TmCo3B2 (P6/mmm): theory against experiment

Volume. Calculations give 10.49 Å³/atom with r2SCAN meta-GGA and 10.69 Å³/atom with DFT (PBE). Measurements give 10.85 Å³/atom (diffraction).